When unstrained NiO (R-3m) is measured, the band gap is 4.0 eV (powder, O K-edge x-ray emission and absorption). Within mBEEF, NiO [R-3m] (-1% uniaxial strain along [1-100]) (remark: doubtful: the k-points may have missed a band edge, or a crossing of bands) is found to have a theoretical band-gap energy of 2.3 eV.

In experiments on TeO3 (R-3c), the volume is 11.35 Å³/atom (diffraction). TeO3 [R-3c] was studied in SG4, where its cell volume per atom equals 12 Å3/atom.

Within CHGNet 0.3.0 (machine-learned potential), NiSi2 [Fm-3m] (remark: without LO-TO splitting) is found to have a maximum zone-center phonon frequency (no LO-TO splitting) of 62 cm-1.

As4Te4SeS [P2/m] was studied in r2SCAN+rVV10, where its theoretical band-gap energy equals 0.7 eV.